{"formula": "NbW", "sg": "Cmmm, #65", "xc": "BLYP", "cell volume per atom [Å3/atom]": 17.6}
{"formula": "forsterite (Mg2SiO4)", "case": "at 2.5 GPa", "measured": "Mg2SiO4 (Pnma) at ambient pressure: volume 10.34 Å³/atom (diffraction)", "xc": "DFT (PBE)", "cell volume per atom [Å3/atom]": 10.4}
{"formula": "Zn4SnGeSi2N8", "sg": "P1, #1", "xc": "DFT (PBE)", "cell volume per atom [Å3/atom]": 11.6}
{"formula": "2H-SiC", "case": "starting from the wurtzite structure", "measured": "volume 10.34 Å³/atom (diffraction)", "xc": "MACE-MPA-0 (machine-learned potential)", "cell volume per atom [Å3/atom]": 10.6}
{"formula": "VMoSeTe3", "sg": "P-3m1", "xc": "rev-vdW-DF2", "cell volume per atom [Å3/atom]": 23.9}
{"formula": "HfZrO4", "sg": "Pmmn", "case": "+1.6% biaxial strain in the (001) plane", "xc": "DFT-LDA", "cell volume per atom [Å3/atom]": 10.9}
{"formula": "Fe4Co3Pt", "sg": "Cmmm", "case": "+1% uniaxial strain along [010]", "xc": "DFT (PBE)", "cell volume per atom [Å3/atom]": 12.2}
{"formula": "Hf2Ta3WC6", "sg": "C2, #5", "case": "under uniaxial strain of -2% in the [100] direction", "xc": "DFT (PBE)", "cell volume per atom [Å3/atom]": 11.4}
{"formula": "CaBiI", "sg": "Fmmm, #69", "case": "at 2 GPa", "xc": "DFT (PBE)", "cell volume per atom [Å3/atom]": 32.4}
{"formula": "AlBAs2", "sg": "Amm2, #38", "xc": "PBE+D3(BJ)", "cell volume per atom [Å3/atom]": 20.1}
{"formula": "Al2GaP3", "sg": "P3m1, #156", "xc": "DFT (PBE)", "cell volume per atom [Å3/atom]": 20.9}
{"formula": "Ti4CoAl7", "sg": "Imm2, #44", "xc": "EAM (force field)", "cell volume per atom [Å3/atom]": 16.5}
{"formula": "Ca2AlTaO6", "sg": "I4/m", "case": "at 16 GPa", "xc": "MACE-MPA-0 (machine-learned potential)", "cell volume per atom [Å3/atom]": 10.6}
{"formula": "ZnBiAlS4", "sg": "I-4, #82", "xc": "PET-MAD-S 1.6+D3(BJ) (machine-learned potential)", "cell volume per atom [Å3/atom]": 24.1}
{"formula": "Co", "sg": "Fm-3m", "measured": "volume 11.13 Å³/atom (291 K, diffraction)", "xc": "r2SCAN meta-GGA", "cell volume per atom [Å3/atom]": 10.8}
{"formula": "Ni2In-type MnNiGe", "case": "biaxial ε_∥ = -3%, (0001) plane", "xc": "SevenNet-l3i5 (machine-learned potential)", "cell volume per atom [Å3/atom]": 12.2}